Formula, Space group, Case, experiment, Theory, Remark, Result
Na2WO4, Fd-3m, -, -, r2SCANh, -, theoretical bandgap energy 6.67 eV
CoP₂O₆, C2/c, -, -, r2SCAN+U, -, formation enthalpy -2.23 eV/atom
Ca3AuGe3, Pmmn, -, -, r²SCAN, -, crystal density 5.23 g/cm^3; energy above the convex hull of competing phases 60 meV atom⁻¹; E_coh 3.76 eV/atom; DOS(E_F) 0.25 per eV per atom
HfTaRe2, Fm-3m, (110) surface, -, r²SCAN, -, workfunction 4.58 eV
Sc2SbS, Pnma, (013) surface, -, r²SCAN, -, workfunction 3.82 eV
wurtzite-stannite Cu₂ZnGeS₄, Pmn2₁, -, "band gap 2.02 eV (300 K, polarized absorption)", HSE, -, theoretical bandgap energy 1.82 eV
MoRu8, I4/mmm, -, -, r²SCAN, -, crystal density 12.11 g/cm^3; energy above the convex hull of competing phases 139 meV atom⁻¹; E_coh 6.11 eV/atom; DOS(E_F) 1.08 per eV per atom
LaIn₃, Pm3̄m, (111)-oriented surface, -, r²SCAN, -, E_surf 0.74 J m-2
Cu₃AlSe₄, I4̄2m, -, -, Boltzmann equation in r2SCAN, -, "off-diagonal share of the lattice thermal conductivity at 300 K from r2SCAN Boltzmann transport 1.20 %; mean ratio of phonon line width to phonon frequency at 300 K (DFT-BTE, r2SCAN) 1.18 %"
Sc4C2As, Cmcm, -, -, GGA-PBEsol, -, bulk modulus B_0 122 GPa
VFe₂B₄, Immm, -, -, "r2SCAN, from the optical spectrum", -, plasma frequency of the Drude term 2.60 eV
Cu₃AsTe₄, I4̄2m, -, Cu3AsTe4 (phase not stated): thermal conductivity 5.9 W/(m K) (300 K), r2SCAN+rVV10, "without scattering by electrons; metallic, and in good metals electrons carry most of the heat; the lattice part leaves out scattering by electrons, so may be too high", "phononic thermal conductivity κ_ph parallel to the crystallographic a axis at 300 K from the BTE at the r2SCAN level 6.99 W/(m·K); κ_L along b at 300 K (r2SCAN, phonon BTE) 6.99 W/(m·K); c-axis lattice thermal conductivity at 300 K from the Boltzmann transport equation with r2SCAN 5.51 W/(m·K); isotope-pure κ_ph at T = 300 K, averaged over directions (BTE, r2SCAN) 6.60 W/(m·K); highest principal lattice thermal conductivity (LTC) at 300 K from an r2SCAN phonon BTE calculation 6.99 W/(m·K)"
Au₂Cd₃, I4/mmm, -, -, r²SCAN, -, total magnetic moment per atom 0.00 μB per atom
FeGa₃, P4₂/mnm, -, -, HSE, -, theoretical bandgap energy 0.97 eV
La₄P₃S, Cmmm, -, -, r2SCAN+rVV10, -, cell volume per atom 27.0 Å³ per atom
Mg₂Zn₃SeS₄, I4̄m2, (118)-oriented surface, -, r²SCAN, -, E_surf 0.61 J m-2
Ti₂SnO₆, P3̄1m, -, -, B3LYP, -, formation enthalpy -2.74 eV/atom
MgAl6O10, Cm, -, "Mg0.4Al2.4O4 (alloy, spinel, Fd-3m): static permittivity 7.5 (ceramic, microwave frequency)", r2SCAN0, -, static ε_r 8.0
orthorhombic MgGeN₂, -, "temperature: 300, mass of: Mg, mass: 65.4", -, "Boltzmann equation in the hybrid HSE06, with Mg's mass set to 65.4", -, "relative coherence contribution to the lattice thermal conductivity at 300 K (BTE, HSE06, mass of one element modified) 0.47 %; relative contribution of four-phonon processes to the scattering of heat-carrying modes at 300 K, from the HSE06 Boltzmann transport equation with the atomic mass of one element modified 2.5 %; phonon mean free path at 50% cumulative lattice thermal conductivity at 300 K (BTE, HSE06, one element's mass changed) 336.5 nm; κ_lat(300 K) along the a axis from the BTE with HSE06 force constants and mass substitution on one element 54.44 W/(m·K); κ_ph,b (300 K, HSE06 BTE, modified mass for one atomic species) 56.29 W/(m·K); c-axis κ_L at 300 K (HSE06, phonon BTE, one element's mass modified) 58.04 W/(m·K)"
CoCu₃Al₆, P3m1, -, -, r²SCAN, -, theoretical bandgap energy 0.00 eV
CrGeO4, I41md, temperature: 900, -, Boltzmann equation in r2SCAN, -, "mean ratio of phonon line width to phonon frequency at 900 K (DFT-BTE, r2SCAN) 3.71 %; off-diagonal share of the lattice thermal conductivity at 900 K from r2SCAN Boltzmann transport 11.49 %"
alpha-quartz-type BeF₂, -, -, -, r2SCAN0, -, static ε_r 3.3
CaTm2O4, Pnma, -, -, HSE, -, crystal density 7.90 g/cm^3; energy above the convex hull of competing phases 49 meV atom⁻¹
HfSe, P6̄m2, -, -, r²SCAN, -, formation enthalpy -1.33 eV/atom